Experimentally, unstrained ZnSrO2 (Pnma) has a volume of 13.90 Å³/atom (diffraction). According to DFT (PBEsol), rhombohedral ZnSrO2 in R-3m ((0001) biaxial strain, ε = -2.4%) has a volume of 18 Å³ per atom. According to SOGGA, orthorhombic V2B3 in Cmcm (+3% uniaxial deformation along [100]) has a DOS within ~0.2 eV of EF of 0.401 states/eV per atom, an E_strained − E_unstrained of 10.20 meV/atom and a σ (uniaxial, tension positive) of 13.24 GPa. According to HSE06+D3(BJ), trigonal Sn2ZrSe4Te2 in P3m1 has a computed band gap Eg of 0.0 eV. In experiments on TeO3 (R-3c), the density is 5.07 g/cm³. According to DFT (r2SCAN), TeO3 in Pnna has a lattice constant a of 5.141 Å, a b-axis lattice constant of 4.819 Å, a cell parameter along the c axis of 8.363 Å, a ρ_calc of 5.630 g cm⁻³ and a mean NN distance of 1.921 Å. According to MACE-MPA-0 (machine-learned potential), rhombohedral Sc2SeO in R-3m has a modulus of rigidity (Hill average) of 53.79 GPa, a Hill-averaged Young's modulus of 134.8 GPa, a C11 of 165.1 GPa, a C12 of 67.29 GPa, a C13 of 58.05 GPa and a C33 of 129.9 GPa. At the N12-SX level, β-GaCo ((111) biaxial strain, ε = +3%) shows a DOS within ~0.2 eV of EF of 0.259 states/eV per atom, a Fermi-surface average of vF of 4.665 10⁵ m/s, an E_strained − E_unstrained of 23.39 meV/atom and an average of the two in-plane principal stresses (tension taken as positive) of 11.03 GPa. According to rVV10, HgO in P3221 (+4.5% biaxial strain in the (11-20) plane, other dimensions held) has a wavenumber of the lowest-lying optical phonon at the Brillouin zone centre (negative if imaginary) of 31.06 cm⁻¹. At the PET-OMat-S (machine-learned potential) level, monoclinic In2Ag2Se3S in Pm (+2% uniaxial deformation along [010]) (remark: without LO-TO splitting) shows a maximum zone-center phonon frequency (no LO-TO splitting) of 315 cm⁻¹. According to DFT (r2SCAN), tetragonal HgMgSrN2 in I4mm has a ρ_calc of 6.509 g cm⁻³, a mean NN distance of 2.132 Å, a lattice constant a of 3.629 Å and a cell parameter along the c axis of 13.19 Å. According to DFT (PBEsol), rhombohedral GaNb2P in R-3m has a B0 of 151 GPa. According to OFR2, cubic InCuPtTi in F-43m has a volume of 16 Å³ per atom. Experiment gives unstrained CuCNS (3-layer polytype, R3m) a highest zone-centre phonon of 2173 cm⁻¹ (powder, Raman). According to DFT (r2SCAN), beta-CuCNS in P6_3mc ((10-10) biaxial strain, ε = +0.5%) (remark: without LO-TO splitting) has a maximum zone-center phonon frequency (no LO-TO splitting) of 2201 cm⁻¹. According to PBEsol+SOC, tetragonal GaZnY2 in P4/mmm has a DOS within ~0.2 eV of EF of 0.695 states/eV per atom and a Fermi-surface average of vF of 3.365 10⁵ m/s. According to DFT (PBEsol), YNi2Al in P63/mmc has a wavenumber of the lowest-lying optical phonon at the Brillouin zone centre (negative if imaginary) of 89.30 cm⁻¹, a ρph(300 K) in the ab plane of 11.47 μΩ cm, a phonon-limited resistivity along the c axis at 300 K of 22.77 μΩ cm, an electron-phonon coupling strength λ of 0.289 and an electronic mean free path ℓ at 300 K of 8.464 nm. According to revTPSS, trigonal In2CdPd9 in P-3m1 (remark: doubtful: it includes the strain energy of another functional's geometry) has a mixing energy relative to Pd3In and Pd3Cd in the Pm-3m structure of 1.430 meV/atom. According to LDA+U, rhombohedral TiLa2MgO6 in R-3 has a computed minimum vertical band gap of 3.645 eV.